[DFT (PBEsol)] ZnSiF6 (zinc silicofluoride) (Fm-3m): volume per atom = 12.8 Å^3/atom
[WC] Ca5N4SeSr3 (Cm) (remark: doubtful: it includes the strain energy of another functional's geometry): ΔH_f = -1.14 eV/atom
[HSE06@PBE] CFKO3Sr (P-6m2), -1% (0001) biaxial strain: computed lowest direct band-gap energy E_dir = 5.991 eV [observed: unstrained CFKO3Sr (P-6m2): optical gap 6.36 eV (single crystal, UV transmission cut-off wavelength)]
[DFT (PBEsol)] C5Si3Ta2 (P3m1): density of states within about 0.2 eV of the Fermi energy = 0.308 states/eV per atom, G_H = 107.8 GPa, Young's modulus (Voigt–Reuss–Hill average) = 276.2 GPa, stiffness matrix element C11 = 408.5 GPa, stiffness matrix element C12 = 119.5 GPa, stiffness matrix element C13 = 110.8 GPa
[SG4] Pd2Ti3W (Cmmm): volume per atom = 15.3 Å^3/atom
[DFT (r2SCAN)] NaInO2 (sodium indate) (P63/mmc): frequency of the lowest Γ-point optical mode (negative values denote imaginary frequencies) = 44.75 1/cm, average high-frequency dielectric constant = 3.562, long-wavelength index of refraction (isotropic average) = 1.887
[r2SCAN+D3(BJ)] S4SnTi (P3m1): volume per atom = 21.3 Å^3/atom
[DD-RSH-CAM] SSeZn2 (P-4m2), +1.6% (001) biaxial strain: computed lowest direct band-gap energy E_dir = 3.394 eV
[HSE12] Ba2BiLaO6 (C2/m) (remark: without LO-TO splitting): ω_max(Γ) = 682 1/cm
[WC] Co5MnPt2 (I4/mmm): computed band gap = 0.00 eV
[DFT-LDA] OPoSr2 (P4/nmm) (remark: without LO-TO splitting): ω_max(Γ) = 411 1/cm
[DFT (r2SCAN)] Ge3S2Se3Sn2 (R3m), -1.5% [0001] uniaxial strain: strain energy = 0.231 meV/atom, uniaxial stress (+ tensile, − compressive) = -0.204 GPa
[DFT (r2SCAN)] Al2GaInP4 (Pmm2): D_calc = 3.475 g/cm3, mean NN distance = 2.388 Å, cell parameter a = 3.938 Å, b-axis lattice constant = 7.903 Å, cell length c = 5.564 Å, mean interatomic distance between gallium and its 4 nearest neighbouring atoms = 2.375 Å
[DFT-LDA] HgSc2Se4 (P-42m): θ_D^el = 141.9 K
[DFT (r2SCAN)] Ag2FeVS4 (Amm2) (remark: not the ground state): volume per atom = 21.3 Å^3/atom
[DFT (PBEsol)] Al2As2InN (Imm2), -0.75% (100) biaxial strain: volume per atom = 19.4 Å^3/atom
[MACE-MPA-0 (machine-learned potential)] CMoNTi3 (Imm2): bulk elastic modulus = 171 GPa
[vdW-DF3-opt2] AlC2RuZr4 (P-6m2): volume per atom = 16.3 Å^3/atom
[SevenNet-0 (machine-learned potential)] AuNbPd (Cmme): frequency of the lowest Γ-point optical mode (negative values denote imaginary frequencies) = 49.00 1/cm
[MACE-MPA-0 (machine-learned potential)] Co2GaLiO4 (I-42m) (remark: not the ground state; without LO-TO splitting): ω_max(Γ) = 565 1/cm
[DFT-LDA] C2BrNO (P-1): G_H = 4.45 GPa, Young's modulus (Voigt–Reuss–Hill average) = 11.69 GPa, ν_H = 0.314
[hybrid DFT (HSE06)] Ni2SiTi (Fm-3m): frequency of the lowest Γ-point optical mode (negative values denote imaginary frequencies) = 123.5 1/cm
[rVV10] S2Se4TiZr2 (C2/m), +2.25% biaxial strain in (010), no Poisson relaxation (remark: without LO-TO splitting): ω_max(Γ) = 293 1/cm
[DFT (PBEsol)] NiPt2Zr (P4/mmm): volume per atom = 14.9 Å^3/atom